First-principles data

Within DFT (r2SCAN), Cd3Pt4Ag (I4/mmm) is found to have a mass density of 15.16 g/cm^3, a mean NN distance of 2.840 Å, a length of lattice vector a of 4.147 Å, a lattice constant c of 15.60 Å and an average of the 12 shortest interatomic distances from the Ag site of 2.879 Å.
tetragonal IrGe (P4/nmm, no. 129) was studied in r²SCAN+rVV10, where its cell volume per atom equals 15.0 Å³/atom. Measurements on IrGe (Pnma) find a volume of 15.37 Å³/atom (diffraction).
Within DFT (r2SCAN), orthorhombic Hg$_{2}$Cd$_{2}$SeTe$_{3}$ (Fmm2, no. 42) is found to have a mass density of 6.681 g/cm^3, a mean NN distance of 2.745 Å, a length of lattice vector a of 9.149 Å, a b lattice parameter of 9.164 Å, a lattice constant c of 12.90 Å and an average of the 4 shortest interatomic distances from the Hg site of 2.808 Å.
B4AsP3 (P63mc) was studied in PET-MAD-S 1.6 (machine-learned potential), where its aggregate shear-wave velocity V$_{S}$ equals 6.417 km/s and its Debye temperature Θ$_{D}$ from the average sound velocity equals 912.0 K.
Within MACE-MPA-0 (machine-learned potential), trigonal MoSiGe (P3$_{2}$12, no. 153) is found to have a cell volume per atom of 14.4 Å³/atom.
Within hybrid DFT (HSE06), orthorhombic IrAl$_{5}$ (Pmmm, no. 47) is found to have a density of states within about 0.2 eV of the Fermi energy of 0.310 states/eV per atom.
Within DFT (r2SCAN), Ga3AlAsSb3 (Cm) is found to have an E$_{form}$ of -0.29 eV atom⁻¹.
monoclinic V$_{2}$TiMoSi$_{4}$ (Pm, no. 6) was studied in DFT (r2SCAN), where its density of states within about 0.2 eV of the Fermi energy equals 0.728 states/eV per atom.
gray selenium (+1.12% shear deformation between [0001] and [1$\bar{1}$00]) was studied in r²SCAN+D3(BJ), where its lowest zone-center optical phonon frequency (negative if imaginary) equals 107.0 1/cm.
Within DFT (LDA), trigonal Ba$_{2}$H$_{3}$Br (P$\bar{3}$m1, no. 164) (at the lattice parameters of Ba$_{2}$H$_{3}$I) is found to have a lowest zone-center optical phonon frequency (negative if imaginary) of 65.30 1/cm, a ⟨ε$_{∞}$⟩ of 4.578, a directionally averaged long-wavelength refractive index of 2.140 and a signed birefringence (n$_{ε}$ − n$_{ω}$) of -0.156.
Within PET-MAD-S 1.6 (machine-learned potential), monoclinic In$_{3}$GaTeSeS$_{2}$ (Pm, no. 6) is found to have an E$_{form}$ of -0.57 eV atom⁻¹.
monoclinic ScGaN$_{2}$ (Cm, no. 8) was studied in DFT (r2SCAN) (remark: without LO-TO splitting), where its maximum zone-center phonon frequency (no LO-TO splitting) equals 706 1/cm.
Within DFT (PBEsol), GaAl2N3 (P-3m1) (+2% uniaxial strain along [11-20]) is found to have an energy difference ΔE with respect to the unstrained lattice of 4.795 meV/atom and a uniaxial tensile stress (negative in compression) of 9.030 GPa.
trigonal CoNiW$_{2}$P$_{4}$ (P$\bar{3}$m1, no. 164) was studied in DFT (PBEsol), where its room-temperature resistivity equals 32.0 uOhm cm.
Within DFT (PBEsol), rhombohedral Sc$_{2}$GaAl$_{2}$N$_{5}$ (R3m, no. 160) is found to have an elastic stiffness coefficient c$_{13}$ of 91.10 GPa, an elastic stiffness coefficient c$_{33}$ of 519.7 GPa, an elastic stiffness coefficient c$_{44}$ of 134.6 GPa, a ν (Hill average) of 0.229, an isotropic aggregate V$_{P}$ of 9.458 km/s and an aggregate shear-wave velocity V$_{S}$ of 5.610 km/s.
Within DFT (PBEsol), rhombohedral Au$_{2}$Pd$_{2}$SnSb (R3m, no. 160) is found to have a bulk modulus B of 108 GPa.
Within hybrid DFT (HSE06), rhombohedral Ca$_{3}$Al$_{2}$Se$_{6}$ (R3, no. 146) is found to have a calculated E$_{g}$ of 2.55 eV.
Within DFT (PBEsol), monoclinic Cs$_{2}$Al$_{2}$P$_{2}$S (C2/m, no. 12) (+2% (001) biaxial strain, out-of-plane dimension fixed) is found to have a calculated minimum vertical band gap of 1.960 eV.
Within rSCAN, tetragonal RbMgTlF$_{4}$ (I4mm, no. 107) is found to have an electron effective mass m* of 0.63 m_0.
Within DFT (r2SCAN), triclinic NaSr$_{2}$InI$_{4}$Br$_{2}$ (P1, no. 1) is found to have an E$_{form}$ of -1.80 eV atom⁻¹.
tetragonal CdSiN$_{2}$ (I$\bar{4}$2d, no. 122) (P = 6 GPa) was studied in r²SCAN+D4, where its calculated minimum vertical band gap equals 2.965 eV.
Within PBEsol+D3(BJ), RbHgBiCl6 (P312) (remark: doubtful: it includes the strain energy of another functional's geometry) is found to have an E$_{form}$ of -1.19 eV atom⁻¹.
Within MACE-MPA-0 (machine-learned potential), cubic ZnTiIrGa (F$\bar{4}$3m, no. 216) (remark: doubtful: the cell is unstable against strain in DFT) is found to have an elastic stiffness coefficient c$_{11}$ of 172.4 GPa, an elastic stiffness coefficient c$_{12}$ of 178.0 GPa and an elastic stiffness coefficient c$_{44}$ of 79.77 GPa.
Within rMS-RPBEl, tetragonal LaScPt$_{2}$Zn (I$\bar{4}$m2, no. 119) (under biaxial strain of +1.5% in the (001) plane) is found to have a calculated E$_{g}$ of 0.00 eV.
Within N12, tetragonal Ba$_{2}$IrZnN (P4/mmm, no. 123) (+1% uniaxial deformation along [110]) (remark: without LO-TO splitting) is found to have a maximum zone-center phonon frequency (no LO-TO splitting) of 855 1/cm.
tetragonal LaHf$_{2}$Al$_{4}$ (I4/mmm, no. 139) was studied in WC, where its E$_{form}$ equals -0.36 eV atom⁻¹.
Within DFT (PBEsol), tetragonal YScO$_{2}$S (P4mm, no. 99) is found to have an electron effective mass m* of 0.80 m_0.
tetragonal TiAlCo$_{2}$ (P4/mmm, no. 123) was studied in AM05, where its density of states within about 0.4 eV of the Fermi energy equals 0.736 states/eV per atom, its spin polarization near E$_{F}$ equals 12.96 % and its largest atomic spin magnetic moment equals 0.389 μ_B. In the lab, TiAlCo2 (Fm-3m) shows an ordered moment of 0.35 μB (for Co).
tetragonal bismuth oxyselenide (I4/mmm, no. 139) (P = 7.5 GPa) was studied in PBE0, where its calculated E$_{g}$ equals 1.90 eV.
Within PET-OMAD-S (machine-learned potential), orthorhombic ZnHgS$_{2}$ (Pmn2$_{1}$, no. 31) (under biaxial strain of -0.75% in the (001) plane) is found to have a lowest zone-center optical phonon frequency (negative if imaginary) of 17.84 1/cm.
tetragonal WAuNi$_{2}$ (I$\bar{4}$m2, no. 119) was studied in EAM (force field), where its elastic stiffness coefficient c$_{11}$ equals 86.74 GPa, its elastic stiffness coefficient c$_{12}$ equals 232.4 GPa, its elastic stiffness coefficient c$_{13}$ equals 151.8 GPa, its elastic stiffness coefficient c$_{33}$ equals 263.1 GPa and its elastic stiffness coefficient c$_{44}$ equals 50.98 GPa.
L21 Co$_{2}$MnTi was studied in DFT (PBEsol) (remark: without LO-TO splitting), where its maximum zone-center phonon frequency (no LO-TO splitting) equals 267 1/cm.